DFT results

compound & symmetry & system & method & remark & calculated smallest direct gap [eV] & experimental value \\
\hline
cubic HfOS (hafnium oxysulfide) & P213 & - & PBEsol & - & 3.475 & - \\
monoclinic ordered Si0.5Ge0.5O2 & P21 & (100) face, 13.0 Å thick film & HSE06@PBE & - & 3.380 & - \\
AuTlI4 & P21/c & - & rev-vdW-DF2 & doubtful: the gap is so narrow that the bands may be crossed or inverted & 0.111 & - \\
InGaPAs & R3m & (11-20) surface, 8.3 Å film & revPBE+D3(BJ) & - & 1.282 & - \\
ScAgP2S6 & P-31c & sheet, 2 layers & r2SCAN & - & 2.231 & - \\
beta-GaAlO3 & C2/m & (100) face, 11.8 Å thick film & GLLB-SC & - & 5.715 & GaAlO3 (alloy, R-3c): band gap = 6.45 eV (film, XPS energy-loss onset) \\
triclinic Mo3Se2S4 & P1 & isolated sheet, 2-layer stack & HSE06@PBE & - & 1.819 & - \\
tetragonal ordered PbS0.5Se0.5 & P4mm & (110) face, 9.2 Å thick film & HSE06@PBE & - & 1.412 & bulk PbS0.5Se0.5 (alloy, Fm-3m): band gap = 0.33 eV (300 K) \\
monoclinic Ba2LaNbO6 & C2/m & (010) face, 6.1 Å thick film & PBE & - & 2.305 & - \\
Si & C2/m & (001) surface, 14.1 Å film, hydrogen-capped & PBEsol & - & 0.873 & bulk Si (phase not stated): smallest direct gap = 3.4 eV (4.2 K, at Γ point) \\
InGaSe2 & Cm & - & HSE06@PBE & - & 1.977 & - \\
PtSiS & P213 & (001) surface, 11.7 Å film & PBE & - & 0.681 & - \\
trigonal Ga3AsSb2 & P3m1 & (11-20) face, 8.5 Å thick film & PBEsol & - & 0.903 & - \\
tetragonal Ga2AlPAs2 & I-4m2 & - & PBEsol & - & 1.272 & - \\
monoclinic YTaO4 (yttrium orthotantalate) & P21 & - & PBEsol & - & 3.280 & YTaO4 (C2/c): band gap = 5.0 eV (transmittance) \\
tetragonal PbF2 (plumbous fluoride) & P41212 & (001) face, 12.1 Å thick film & r2SCAN & - & 4.836 & bulk PbF2 (Fm-3m): band gap = 5.84 eV (298 K, reflectance) \\
MgSnO2 & P21/m & (010) surface, 5.3 Å film & PBEsol & - & 1.465 & - \\
tetragonal LiInO2 (lithium indate) & I41/amd & (110) face, 6.1 Å thick film & HSE06@PBE & - & 3.116 & - \\
rhombohedral ordered Sn0.25Ge0.75 & R3m & (11-20) face, 4.2-Å-thick slab passivated with hydrogen & LDA & - & 2.077 & - \\
trigonal ordered GaP0.5Sb0.5 & P3m1 & (11-20) face, 4.1 Å thick film & PBE & - & 1.587 & - \\
trigonal HgZn2SeTe2 & P3m1 & (11-20) face, 6.4 Å thick film & PBEsol & - & 1.401 & - \\
hexagonal ZnTe (zinc telluride) & P63mc & - & HSE06@PBE & doubtful: the k-mesh, or the interpolation on it, may be too coarse & 2.235 & ZnTe (zinc blende, F-43m): band gap = 2.25 eV \\
hexagonal PbHgSeTe & P63mc & isolated sheet, thickness 1 layer & HSEsol & - & 1.028 & - \\
orthorhombic Th2CeO6 & Immm & (001) face, 5.8 Å thick film & HSE06 & - & 3.113 & - \\
Si3GeSn2 & Imm2 & (010) surface, 8.3 Å film, hydrogen-capped & HSE06@PBE & - & 1.317 & - \\
trigonal MgHgZnS3 & P3m1 & (11-20) face, 7.9 Å thick film & HSE06@PBE & - & 2.861 & - \\
thenardite (Na2SO4) & Fddd & (010) surface, 9.8 Å film & HSE03 & - & 5.864 & - \\
rhombohedral Ba2OS & R-3m & (11-20) face, 8.3 Å thick film & HSEsol & - & 3.130 & - \\
Hg2MgS2Se & I-4m2 & (100) surface, 8.4 Å film & PW91 & - & 1.076 & - \\
GeSiN2O & P21 & (100) surface, 14.4 Å film & HSEsol & - & 4.601 & - \\
rhombohedral Sr2OS & R-3m & - & PBE0@PBE & - & 4.731 & - \\
rhombohedral diantimony triselenide & R-3m & isolated sheet, 3-layer stack & PBE+D3(BJ) & doubtful: the gap is so narrow that the bands may be crossed or inverted & 0.184 & bulk Sb2Se3 (Pnma): smallest direct gap = 1.22 eV \\